Calculated properties

compound, space group, system, method, remark, result, experimental value
Zn2PBr, -, "isolated sheet, uniaxially strained by +1.5% along a shortest lattice vector", HSE06@PBE, doubtful, E_vac − E_VBM 4.8 eV, -
Cr3Te4 (chromium telluride), C2/m, "collinear AFM, moments changing sign from one (010) plane to the next", hybrid DFT (HSE06), -, magnetization M 0.0 Bohr magnetons per atom, "Cr3Te4 (C2/m): saturation moment per atom 0.857 μB (approximate, printed per Cr atom)"
Ta3TiVC5 (tantalum titanium vanadium carbide), I4mm, -, AM05, -, mean density of states in a window of roughly ±0.2 eV centred on EF 0.401 states/eV per atom, -
cubic PbZrO3, Pm-3m, -, RPBE, -, computed minimum direct energy gap 2.396 eV, -
γ-GaSe, -, "+1.6% (0001) biaxial strain, out-of-plane dimension fixed", HSE06@PBE, "doubtful: the step to a band edge, which was taken from another method's bands, may not hold here", computed minimum direct energy gap 0.969 eV, unstrained GaSe (R3m): band gap 2.0 eV
W4Se5Te3, P3m1, -2.4% isotropic strain within the (0001) plane, PBE0@PBE, -, computed minimum direct energy gap 2.208 eV, -
Mo4SSe5Te2, P3m1, +1.6% isotropic strain within the (0001) plane, PBE+D3(BJ), -, lattice parameter along the a axis 3.364 Å; lattice constant c 25.54 Å; theoretical density 7.072 g/cm^3; average nearest-neighbor distance 2.550 Å; smallest first-neighbour distance of molybdenum 2.431 Å; d_max from Mo to its first coordination shell 2.710 Å, -
InGaSeTe, Fmmm, -, DFT-PBEsol, -, lattice parameter along the a axis 6.514 Å; b-axis lattice constant 11.33 Å; lattice constant c 11.60 Å; theoretical density 6.065 g/cm^3; average nearest-neighbor distance 2.700 Å; smallest first-neighbour distance of gallium 2.449 Å, -
trigonal Se, -, "-3.6% (0001) biaxial strain, out-of-plane dimension fixed", PBE+D3(BJ), -, average nearest-neighbor distance 2.458 Å; smallest first-neighbour distance of selenium 2.458 Å; d_max from Se to its first coordination shell 2.458 Å, -
Hf2GeO6, Immm, -, DFT (r2SCAN), -, computed bandgap energy 1.4 eV, -
GeO, Cmc2_1, -, rev-vdW-DF2, -, mean atomic volume 15 Å³/atom, -
wurtzite GaN, -, -0.75% isotropic strain within the (0001) plane, PET-OMat-S (machine-learned potential), -, ΔE vs. the undeformed cell 1.736 meV atom⁻¹; average of the two in-plane principal stresses (tension taken as positive) -3.168 GPa, -